Computed values

[B3PW91] SrInSiH (space group P3m1): computed band gap = 1.44 eV
[MS2] wurtzite gallium(III) arsenide (space group P6_3mc, No. 186), biaxially strained by -1.5% in the (11-20) plane, cell otherwise fixed: computed band gap = 0.96 eV; vs observed: unstrained GaAs (zincblende, F-43m): band gap 1.43 eV
[HSE06 hybrid DFT] AgRbS4Sb2 (space group C2, No. 5), with the lattice vectors of RbKSb2S4 (remark: doubtful: a control may not isolate what it is meant to, or may not be quite as described): computed band gap = 2.26 eV
[DD-r²SCANH] LuNaPoTe (space group R-3m, No. 166), 2/2 superlattice: computed band gap = 2.11 eV
[TASK] antiperovskite tetracobalt nitride, biaxially strained by +3% in the (111) plane, cell otherwise fixed: computed band gap = 0.00 eV
[r2SCAN meta-GGA] TaNb2Au6 (space group R-3m), at 8 GPa: computed band gap = 0.00 eV
[HSE06 hybrid DFT] Ni3Zn (space group Pm-3m, No. 221), with the lattice vectors of Ni3Al: computed band gap = 0.00 eV
[HSEsol] AlCu (space group P6/mmm, No. 191), -1.2% [1-100] uniaxial strain: computed band gap = 0.00 eV; vs observed: unstrained AlCu (body-centered orthorhombic): band gap 0 eV (metallic, no gap)
[rMGGAC] Ag2Al2Se3Te (space group C2): computed band gap = 2.38 eV
[HSE06 hybrid DFT] BaAg2Sn2 (space group I4/mmm), -0.75% biaxial strain in the (100) plane: computed band gap = 0.00 eV
[HSE06 hybrid DFT] Be2Cd2HgS5 (space group R3m, No. 160): computed band gap = 2.00 eV
[HSE06 hybrid DFT] CGe6Sn (space group P3m1, No. 156), +2.25% [0001] uniaxial strain: computed band gap = 0.00 eV
[QSGW] magnesium carbodiimide (space group R-3m, No. 166), +1% [0001] uniaxial strain: computed band gap = 7.17 eV
[r2SCAN meta-GGA] Au3MoZn2 (space group P4/mmm, No. 123), with the lattice vectors of MoRh3Zn2: computed band gap = 0.00 eV
[GW (G0W0@r²SCAN)] Au2Ba4O4S4Sr (space group Immm, No. 71): computed band gap = 2.21 eV
[HSE06 hybrid DFT] CdFr2H4 (space group I4/mmm, No. 139): computed band gap = 2.29 eV
[PBEsol0] Mg5O6Zn (space group P-6m2, No. 187), 2 GPa: computed band gap = 5.08 eV
[r2SCAN meta-GGA] AgCuZnSiSe4 (space group I-4), -1% biaxial strain in the (100) plane: computed band gap = 0.70 eV
[AM05] Cu5Sr (space group F-43m, No. 216): computed band gap = 0.00 eV
[SCAN] Co2GeZn2 (space group P-3m1, No. 164): computed band gap = 0.00 eV
[HSE06 hybrid DFT] AsAuTe4 (space group C2/m, No. 12), 4.5 GPa: computed band gap = 0.00 eV
[DD-PBE0] tellurium disulfide (space group R-3m, No. 166), -1% biaxial strain parallel to (0001): computed band gap = 0.77 eV
[HSE06 hybrid DFT] BiCdK3MgO6 (space group C2, No. 5), with the lattice vectors of K3MgCoBiO6: computed band gap = 3.22 eV
[HSE06 hybrid DFT] Cu4KNb2S8Tl (space group Pm, No. 6), -2% biaxial strain parallel to (100): computed band gap = 2.46 eV
[HISS] AuTi3 (space group I4/mmm, No. 139), with the lattice vectors of Ti3Cu: computed band gap = 0.00 eV; vs observed: unstrained AuTi3 (A15, Pm-3n): band gap 0 eV (a metal, no gap)
[HISS] zinc silicon diarsenide (space group Pna2_1, No. 33): computed band gap = 1.98 eV; vs observed: ZnSiAs2 (I-42d): band gap 1.7 eV
[HSE06 hybrid DFT] Ag5FH4 (space group C2/m, No. 12), with the lattice vectors of Na5H4F: computed band gap = 0.00 eV
[DFT (PBEsol)] beta-elemental tin (space group I4_1/amd, No. 141), -1.2% [100] uniaxial strain: computed band gap = 0.00 eV; vs observed: unstrained Sn (I41/amd): band gap 0 eV (a metal, no gap)
[HSE06 hybrid DFT] silver(I) phosphate (space group R3c, No. 161): computed band gap = 2.04 eV
[OFR2] Pt3Se4Te2 (space group P3m1, No. 156), +1.6% [11-20] uniaxial strain: computed band gap = 0.00 eV
[revTPSS] HfS8Ti2Zr (space group P3m1, No. 156), -1% [11-20] uniaxial strain: computed band gap = 0.30 eV
[HSE06 hybrid DFT] AgAuPdZr (space group Pmmm, No. 47): computed band gap = 0.00 eV